Task: estimate the r²SCAN result for MnFe₁₁Pt₄Pd₂Ni₂ [I4mm].
Answer: volume 13 Å³ per atom

Q: What does mBEEF give for Ce₂AgAuSi₂ [P3m1] (remark: doubtful: the run may have ended in a false, metastable or unconverged electronic or spin state)?
A: The net magnetic moment is 0.3 μB per atom.

Q: What does r2SCAN+D3(BJ) give for Nb₃VS₁₀ [Pm] (remark: doubtful)?
A: The mean electron effective mass is 0.46 electron masses.

Task: estimate the r²SCAN result for Hf₂FeCoNi₂GaAl [Pmm2] (with the lattice vectors of Ti₂FeCoNi₂GaAl) (remark: doubtful).
Answer: spin polarisation near the Fermi level 68.78 %

Q: What does rVV10 give for HfNi₇ [P6̄m2]?
A: The net magnetic moment is 0.1 μB per atom.

Task: estimate the GGA-PBEsol result for LiPbTeF [P4/nmm].
Answer: bulk modulus 47 GPa

Q: What does WC give for SrCdCr₂O₈ [I4̄m2] (remark: doubtful: it includes the strain energy of another functional's geometry)?
A: The formation energy is -2.0 eV per atom.

Task: estimate the HSE result for CrPt4Zn [P4/mmm] (remark: not the ground state; doubtful).
Answer: volume 15 Å³ per atom

Q: What does optB88-vdW give for CsRbPtH₄ [I4̄m2] (uniaxial strain ∥ [100]: +2%, transverse dimensions constant)?
A: The energy relative to the unstrained cell is 0.507 meV/atom and the uniaxial stress, positive in tension is 0.363 GPa.

Task: estimate the vdW-DF-cx result for IrAg₂CuAl₄ [P3m1] (remark: doubtful: it includes the strain energy of another functional's geometry).
Answer: formation energy -0.3 eV per atom

Q: What does GGA-PBEsol give for Mn2Fe3Pt2Ni [Pmm2] (remark: not the ground state; doubtful: it relaxed to a cell whose proportions differ from the given one's by over 8%)?
A: The volume is 13 Å³ per atom.

Q: What does PET-OMAD-S (machine-learned potential) give for NaGaCl₃Br [Cm] (-3.6% [010] uniaxial strain)?
A: The volume is 29 Å³ per atom.

Task: estimate the r2SCAN+rVV10 result for WTi2Si3 [Amm2].
Answer: density of states within about 0.2 eV of the Fermi level 0.416 states/eV per atom

Task: estimate the r²SCAN result for Fe₃Ir₄ [I4/mmm] (remark: doubtful: it includes the strain energy of another functional's geometry).
Answer: formation energy 0.0 eV per atom

Task: estimate the vdW-DF-C09 result for Y₂CrPt₃Si₄ [P4̄m2].
Answer: density of states within about 0.2 eV of the Fermi level 0.394 states/eV per atom, spin polarisation near the Fermi level -0.66 % and largest spin moment on one atom 2.458 μB

Task: estimate the PET-OMat-S (machine-learned potential) result for La₂NiSb [Pnma] (-1% [001] uniaxial strain).
Answer: volume 28 Å³ per atom

Q: What does GGA-PBEsol give for Co₃Al₃Si [R3̄m]?
A: The bulk modulus is 173 GPa.

Task: estimate the DD-RSH-CAM result for Zn₂MoO₄ [C2/c] (remark: doubtful: the cell may not be fully relaxed).
Answer: theoretical band gap 1.1 eV

Q: What does rev-vdW-DF2 give for HfSSe [C2/m] (at 3 GPa) (remark: doubtful: the gap is so narrow that the bands may be inverted)?
A: The mean electron effective mass is 0.43 electron masses.

Task: estimate the r2SCANh result for CsH3Cd2S2O10 [C2/m] (on the lattice of CsH3Cu2S2O10).
Answer: theoretical smallest direct gap 5.069 eV

Q: What does rVV10 give for C16H22Se8 [P-1]?
A: The volume is 13 Å³ per atom.

As measured, unstrained ZrO2 (P21/c) has a volume of 11.72 Å³/atom (diffraction).
Task: estimate the rigid-ion Morse (force field) result for monoclinic ZrO₂ [P2₁/c] (-1.5% [001] uniaxial strain).
Answer: volume 12 Å³ per atom

Task: estimate the GGA-PBEsol result for NiPtAgCuTi₄ [Pmm2].
Answer: density of states within about 0.2 eV of the Fermi level 1.130 states/eV per atom, spin polarisation near the Fermi level 0.69 % and largest spin moment on one atom 0.177 μB

Task: estimate the r²SCAN result for AgCdGaTe₂Se [Cc].
Answer: volume 30 Å³ per atom

Task: estimate the r2SCAN+D3(BJ) result for ZrS3 [Cmcm] (+0.5% uniaxial strain along [001]).
Answer: volume 21 Å³ per atom

In the lab, unstrained WO3 (P21/c) shows a smallest direct gap of 3.5 eV (direct optical gap, photoelectrochemical).
Task: estimate the HSE result for tetragonal WO₃ [P4/ncc] (+1.2% [100] uniaxial strain).
Answer: theoretical smallest direct gap 1.693 eV

Q: What does HSE06+D3 give for Sn₂PtS₃Se₃ [P3m1] (+0.5% [11̄00] uniaxial strain)?
A: The volume is 23 Å³ per atom.

Q: What does HSE give for Y₂AuIr [Fm3̄m] (remark: doubtful: it includes the strain energy of another functional's geometry)?
A: The formation energy is -0.9 eV per atom.

Task: estimate the HSE06+D3(BJ) result for C₈H₇IO₂Ru [P1̄] (remark: doubtful: it includes the strain energy of another functional's geometry).
Answer: formation energy -0.3 eV per atom

Q: What does GGA-PBEsol give for Mo5Al2C2N [R-3m] (at 10 GPa)?
A: The volume is 12 Å³ per atom.

Q: What does r2SCAN+rVV10 give for HfSn₂PtSe₈ [P3m1]?
A: The mean electron effective mass is 0.41 electron masses.

Q: What does GGA-PBEsol give for Sr₃PbS₄ [P4/mmm]?
A: The lowest optical phonon at the zone centre (negative if imaginary) is 41.64 cm⁻¹.